First-principles data

LDA predicts that Zn2SbBr in R3m has a bulk elastic modulus of 41 GPa.
MACE-MPA-0 (machine-learned potential) predicts that VWO5 in Pmn21, #31 has a bulk elastic modulus of 132 GPa.
GFN1-xTB (tight binding) gives 2H-Ag a bulk elastic modulus of 113 GPa. When Ag (fcc, Fm-3m) is measured, the bulk modulus is 100 GPa (commercial purity).
PBE predicts that rock-salt HfN has a bulk elastic modulus of 270 GPa. Measurements on it find a bulk modulus of 260 GPa.
LDA predicts that ScS in Fm-3m, #225 (on the lattice of LaS) has a bulk elastic modulus of 10 GPa.
PBE gives Co3Fe in Pm-3m, #221 a bulk elastic modulus of 203 GPa.
SevenNet-0 (machine-learned potential) gives Sr2PbTiO6 in P4/mmm, #123 a bulk elastic modulus of 130 GPa.
PBEsol gives ScCu in Pm-3m (on the lattice of ScAg) a bulk elastic modulus of 47 GPa.
PBEsol predicts that Hf2GeSiO8 in Cmm2, #35 has a bulk elastic modulus of 229 GPa.
LDA gives spinel Mg2VO4 a bulk elastic modulus of 180 GPa.
PBE+D4 predicts that Al2SeS in P-6m2, #187 has a bulk elastic modulus of 33 GPa.
PET-OMAD-S (machine-learned potential) gives YGa3N4 in Pm-3m, #221 (on the lattice of YSc3N4) a bulk elastic modulus of 121 GPa.
SevenNet-0 (machine-learned potential) predicts that NbAsP in Cm, #8 has a bulk elastic modulus of 119 GPa.
EAM (force field) gives CoAg3 in R-3m, #166 a bulk elastic modulus of 120 GPa.
PET-OMat-S (machine-learned potential) gives Hf2Zr3MoN6 in Cm, #8 a bulk elastic modulus of 250 GPa.
SevenNet-l3i5+D3(BJ) (machine-learned potential) predicts that InGa3AlN5 in Cm, #8 has a bulk elastic modulus of 166 GPa.
PBEsol gives Fe in Fm-3m, #225 (remark: doubtful) a bulk elastic modulus of 320 GPa. In the lab, Fe (α, bcc, Im-3m) shows a bulk modulus of 173 GPa (single crystal, 298 K, derived from measured single-crystal elastic constants).
MACE-MPA-0 (machine-learned potential) gives Li2PBiO6 in R3 a bulk elastic modulus of 61 GPa.
RPBE+D3 predicts that Se in P3121, #152 (remark: doubtful: it relaxed to a cell whose proportions differ from the given one's by over 8%) has a bulk elastic modulus of 15 GPa. Experiment gives Se (hexagonal, P3121) a bulk modulus of 7.9 GPa (piston displacement).
PET-OMAD-S (machine-learned potential) gives GeSi4C5 in P3m1, #156 a bulk elastic modulus of 206 GPa.
PET-OMAD-S (machine-learned potential) gives VNbCB in R3m, #160 a bulk elastic modulus of 258 GPa.
PBEsol predicts that Al2AsP in R3m, #160 has a bulk elastic modulus of 79 GPa.
MACE-MPA-0+D3(BJ) (machine-learned potential) predicts that AlScHf2O7 in C2, #5 has a bulk elastic modulus of 149 GPa.
optB88-vdW predicts that B2 TiRu has a bulk elastic modulus of 219 GPa.
PET-MAD-S 1.6 (machine-learned potential) gives CaMgCuS3 in P-62m a bulk elastic modulus of 64 GPa.
PBEsol gives ZnTe in P6422 a bulk elastic modulus of 55 GPa. As measured, ZnTe (zincblende, F-43m) has a bulk modulus of 51 GPa.
PET-OMat-S (machine-learned potential) predicts that PtCuNi in F-43m, #216 has a bulk elastic modulus of 149 GPa.
GFN1-xTB (tight binding) gives wurtzite GaAs in P63mc a bulk elastic modulus of 56 GPa. Measurements on GaAs (zincblende, F-43m) find a bulk modulus of 77 GPa.
PET-OMat-S (machine-learned potential) predicts that FeCo2Ni in P2/m, #10 has a bulk elastic modulus of 163 GPa.
PET-MAD-S 1.6 (machine-learned potential) gives Ba2Hf2N3F3 in P4mm (remark: doubtful: it relaxed to a cell whose proportions differ from the given one's by over 8%) a bulk elastic modulus of 80 GPa.
PET-MAD-S 1.6 (machine-learned potential) gives BaSrCl4 in P4/mmm, #123 a bulk elastic modulus of 35 GPa.
MACE-MPA-0 (machine-learned potential) gives Mg2HgZn2O5 in R3m a bulk elastic modulus of 106 GPa.